First-principles data

Task: estimate the PBEsol result for InPdPtLa [P6₃mc, hexagonal].
Answer: computed band gap 0.00 eV

Task: estimate the PBEsol result for the (101̄0) Cu₄ZrMg₃ surface [R3̄m, rhombohedral] (t_film = 5.1 Å).
Answer: computed band gap 0.00 eV

Q: What does PBEsol give for Al₄Cu₂AsPSe₄ [C222, orthorhombic] (remark: doubtful: it relaxed to a cell whose proportions differ from the given one's by over 8%)?
A: The computed band gap is 0.78 eV.

In experiments on bulk TaNO (P21/c), the band gap is 2.25 eV (powder, optical).
Q: What does HSE12 give for the (110) surface of β-TaNO [P21/c] (10.5 Å film)?
A: The computed band gap is 3.26 eV.

Task: estimate the HSE06 result for the (110) W₃V surface [Fm3̄m, cubic] (t_film = 6.6 Å).
Answer: computed band gap 0.00 eV

Task: estimate the HSE06 result for RbAu2PSe4 [I222].
Answer: computed band gap 2.23 eV

Q: What does PBEsol give for the (100) Al₅Ni₂TaTi₂ surface [P4/mbm, tetragonal] (t_film = 4.3 Å)?
A: The computed band gap is 0.00 eV.

Task: estimate the PBEsol+D3(BJ) result for Al₄Ga₆P₈SbAs [Pm, monoclinic].
Answer: computed band gap 0.44 eV

Q: What does HSE06 give for Al₃CuCo [R3m, rhombohedral]?
A: The computed band gap is 0.00 eV.

Task: estimate the LDA result for Ir3Rh [Pm-3m].
Answer: computed band gap 0.00 eV

Q: What does r2SCAN give for a (110) film of LaYAgCu (about 8 Å thick, with Zn for the outermost Ag)?
A: The computed band gap is 0.00 eV.

Q: What does HSE06 give for the (100) CrTa₄ surface [I4/m, tetragonal] (t_film = 3.6 Å)?
A: The computed band gap is 0.00 eV.

Q: What does HSE06 give for the (110) Au₂Cs₃Br surface [P4/mmm, tetragonal] (t_film = 8.9 Å)?
A: The computed band gap is 2.38 eV.

Q: What does HSE12 give for the (001) surface of Ti2MoGe6 [C222] (6.7 Å film)?
A: The computed band gap is 0.00 eV.

Q: What does HSE06 give for the (100) Al₅PSb₄ surface [I4̄, tetragonal] (t_film = 9.5 Å)?
A: The computed band gap is 0.42 eV.

Q: What does optPBE-vdW give for the (001) face of RuN₂ (ruthenium dinitride) [Pnnm, orthorhombic] (t_film = 5.3 Å)?
A: The computed band gap is 0.00 eV.